DFT results

According to r2SCAN, In₃Al₃SbP₂As₃ in P31m, No. 157 has a longitudinal acoustic velocity (polycrystalline average) of 5.015 km s⁻¹, a transverse wave speed cT in a polycrystalline solid of 2.790 km s⁻¹ and a Debye temperature derived from elastic moduli of 313.7 K.

According to LDA, a (001)-oriented surface of arsenopyrite-type RuSbS (5.7 Å thick film) has a calculated band gap of 0.00 eV.

According to PBE, a neutral Li self-interstitial in body-centered cubic metallic lithium (calculated in a cell of 54 atoms) has a maximum host-atom displacement Δr_max of 1.213 angstrom.

At the rSCAN level, a neutral Al interstitial in Ag2AlGaTe4 in I-4 (32-atom cell, from the pure elements) (remark: doubtful: it includes the strain energy of another functional's geometry) shows an E_form of 2.07 eV.

At the PBEsol level, thallium(I) metavanadate (TlVO₃) in Pbcm, No. 57 shows a calculated band gap of 2.76 eV.

According to PBEsol, FeCo in P-6m2 has a heat of formation of 0.08 eV atom⁻¹.

According to HSE06@PBE, a (001)-oriented surface of scheelite zirconium orthogermanate (5.3 Å thick film) has a calculated band gap of 5.47 eV.

At the MACE-MPA-0+D3(BJ) (machine-learned potential) level, AuAsO₄ in C2/c, No. 15 shows a heat of formation of -0.86 eV atom⁻¹.

According to LDA, Ge₂PbC₃ in P3m1, No. 156 (remark: doubtful: it includes the strain energy of another functional's geometry) has a heat of formation of 0.92 eV atom⁻¹.

According to BLYP, a (001)-oriented surface of C49 titanium disilicide in Cmcm, No. 63 (8.9 Å thick film) has a work function Φ of 3.97 eV. In the lab, TiSi2 (Fddd) shows a work function of 3.95 eV.

At the SevenNet-l3i5+D3(BJ) (machine-learned potential) level, ZnI₂O₆ in P3, No. 143 shows a bulk modulus B0 of 39 GPa. In experiments on ZnI2O6 (P21), the bulk modulus is 21.6 GPa (powder, high-pressure X-ray diffraction).

According to LDA, La₂HgPbSi₂ in Imm2, No. 44 has a mean density of states in a window of roughly ±0.2 eV centred on EF of 0.355 states/eV per atom.

At the PBEsol level, a thin (110)-oriented layer of iron rhodium (FeRh) (approx. thickness 10 Å, Mn instead of the outermost Fe) shows a work function Φ of 4.69 eV.

At the PBE level, a sheet of GaS shows an electron affinity (EA) of 3.94 eV.

At the optB88-vdW level, orthorhombic NiGe in Pnma shows a mean density of states in a window of roughly ±0.4 eV centred on EF of 0.310 states/eV per atom.

According to HSE06, a neutral Se vacancy in a sheet of hafnium(IV) selenide (HfSe₂) (biaxial strain ε∥ = +1%, cell size 36 atoms) has an electron affinity (EA) of 4.61 eV.

According to PBEsol, an O-on-C substitution in Nb₂CSn MAX phase in P6₃/mmc, No. 194 (25% O doping) has a mean density of states in a window of roughly ±0.4 eV centred on EF of 0.508 states/eV per atom.

According to r2SCAN+SOC, a (110)-oriented surface of W₆Mo in C2/m, No. 12 (13.0 Å thick film) has a mean density of states in a window of roughly ±0.2 eV centred on EF of 0.585 states/eV per atom.

At the LDA level, a neutral Zn vacancy in ZnGeN2 in R-3m (28-atom cell, from the pure elements) (remark: doubtful: it includes the strain energy of another functional's geometry) shows an E_form of 2.34 eV.

According to LAK, a (11-20)-oriented surface of MgCdS₂ in R-3m, No. 166 (15.2 Å thick film) (remark: doubtful: it includes the strain energy of another functional's geometry) has a γ_surf of 0.81 J/m^2.

At the PBE+D3(BJ) level, Ga4Te3S in P3m1 shows a heat of formation of -0.37 eV atom⁻¹.

At the GFN1-xTB (tight binding) level, SnSi₂Ge₃ in Cmc2₁, No. 36 shows a Hill shear modulus of 32.82 GPa, an E_VRH of 86.01 GPa, a maximum zone-centre phonon frequency ω_max of the modelled cell of 351.5 1/cm and a ΔH_mix relative to SiGe (P63mc) and SnGe (P63mc) of -45.70 meV atom⁻¹.

At the MS2 level, tetralithium orthosilicate (Li₄SiO₄) in Cmcm, No. 63 shows a calculated band gap of 5.82 eV.

According to PBEsol, the (11-20) surface of InGaAsBi in R3m (6.6 Å film) has an electron affinity (EA) of 4.43 eV.

According to PBE, a thin (110)-oriented layer of NiPt (~12 Å thick ({100} of the parent cubic lattice), outermost Pt replaced by Fe) has a work function Φ of 4.53 eV.

At the SevenNet-0 (machine-learned potential) level, the (110) surface of chalcopyrite MgSnAs2 in I-42d (6.5 Å film) shows a γ_surf of 0.49 J/m^2.

According to PBE, Ta₂Nb₃CN₄ in I4/mmm, No. 139 (remark: doubtful: the k-mesh, or the interpolation on it, may be too coarse) has a mean density of states in a window of roughly ±0.2 eV centred on EF of 0.412 states/eV per atom.

According to PBE, the (001) surface of ZrSi2 in Cmcm (7.4 Å film) has a work function Φ of 4.29 eV. Experimentally, ZrSi2 (Cmcm) has a work function of 3.8 eV (298 K).

According to PBE, a Se-on-S substitution in galena (lead sulphide) (sublattice concentration 1/16) has a cell length a of 6.022 angstrom, an average bond length at the dopant site (6 nearest neighbors) of 3.057 angstrom and a lattice volume change on a per-atom basis of 0.699 %.

According to PW91, Mn₂GaAl in Pmmm, No. 47 has a N(EF) of 0.499 states/eV per atom, a spin polarisation in the vicinity of the Fermi level of -42.20 % and a highest spin moment of any atom of 2.499 μ_B.

At the SevenNet-0 (machine-learned potential) level, a (10-10)-oriented surface of hexagonal cadmium(II) telluride (11.9 Å thick film) shows a γ_surf of 0.15 J/m^2.

At the PBE level, a (110)-oriented surface of zinc blende tin monocarbide (H-terminated 7.2 Å slab) shows a distance between the slab's top and bottom atomic planes, not counting H of 5.375 angstrom and a d_min (non-H atoms only) of 2.174 angstrom.